First-principles data

At the r2SCAN+rVV10 level, triclinic Hf₂SnO₅ (P-1, #2) shows a volume of 13.3 Å³/atom.

According to r2SCAN+rVV10, RhHgCd (Pmmm) has a volume of 20.6 Å³/atom.

According to r2SCAN+rVV10, TiSbTe4 (P3) has a volume of 30.8 Å³/atom.

According to HSE06+D3, trigonal Mg₃Ge₂O₅(OH)₄ (P31m, #157) has a volume of 10.2 Å³/atom.

At the r2SCAN level, tetragonal ZnI₂ (I-42d, #122) shows a volume of 38.7 Å³/atom.

According to r2SCAN+rVV10, AgNbSiS4 (P-1) has a volume of 20.9 Å³/atom.

At the r2SCAN level, tetragonal SrN₂ (I4/mmm, #139) shows a volume of 15.4 Å³/atom.

At the r2SCAN level, monoclinic MnAu₆Zn (C2/m, #12) shows a volume of 16.8 Å³/atom.

According to r2SCAN, Mg2O (Fd-3m) has a volume of 13.4 Å³/atom.

At the r2SCAN level, orthorhombic Be₃WN₄ (Pmc2₁, #26) shows a volume of 8.7 Å³/atom.

At the r2SCAN+U level, monoclinic CuFeO₂ (Pc, #7) shows a volume of 13.8 Å³/atom. Measurements on CuFeO2 (R-3m) find a volume of 11.41 Å³/atom (diffraction).

At the r2SCAN level, tetragonal Cu₄MgO₃ (P-4m2, #115) shows a volume of 10.8 Å³/atom.

According to r2SCAN, Mo6OsSi (Pm-3) has a volume of 15.0 Å³/atom.

According to r2SCAN, tetragonal CuMn₂WN₄ (I-4, #82) has a volume of 12.0 Å³/atom.

At the r2SCAN level, orthorhombic MgPdCu (Imma, #74) shows a volume of 15.4 Å³/atom.

According to r2SCAN, monoclinic Ba₃YN₃ (C2/m, #12) has a volume of 27.4 Å³/atom.

According to r2SCAN, YRh(BO3)2 (C2/c) has a volume of 9.6 Å³/atom.

At the r2SCAN level, rhombohedral Ga₂V₂S₅ (R3m, #160) shows a volume of 19.5 Å³/atom.

At the r2SCAN+rVV10 level, monoclinic PtGaTaTe₅ (C2/m, #12) shows a volume of 27.5 Å³/atom.

According to r2SCAN+U, monoclinic MnSnVO₆ (P2/c, #13) has a volume of 10.6 Å³/atom.

At the r2SCAN+rVV10 level, monoclinic YPSe₃ (P2₁/c, #14) shows a volume of 25.0 Å³/atom.

At the r2SCAN+rVV10 level, monoclinic TaVSbTe₆ (P2, #3) shows a volume of 29.3 Å³/atom.

According to r2SCAN+U, monoclinic CuFeSc₂O₆ (Cm, #8) has a volume of 11.1 Å³/atom.

According to r2SCAN, cubic GdIn₃O₆ (Ia-3, #206) has a volume of 13.8 Å³/atom.

According to r2SCAN, trigonal Mg₃SbN (P-3m1, #164) has a volume of 16.9 Å³/atom.

At the r2SCAN+U level, trigonal ScTiOsO₆ (P321, #150) shows a volume of 11.1 Å³/atom.

At the r2SCAN level, LaYb2N3 (P21/m) shows a volume of 15.3 Å³/atom.

At the r2SCAN level, monoclinic K₂Ba₁₀Ca₂Ni₇O₂₇ (C2, #5) shows a volume of 14.6 Å³/atom.

According to r2SCAN, orthorhombic PtO (Pmmm, #47) has a volume of 13.1 Å³/atom. Experiment gives PtO (P42/mmc) a volume of 12.34 Å³/atom (diffraction).

At the r2SCAN level, monoclinic NbMnAuSnSi (P2₁/m, #11) shows a volume of 17.4 Å³/atom.

According to r2SCAN+rVV10, monoclinic LaSbO₄ (P2₁/c, #14) has a volume of 14.5 Å³/atom.

According to r2SCAN, monoclinic La₂Cr₂B₃ (C2/m, #12) has a volume of 17.7 Å³/atom.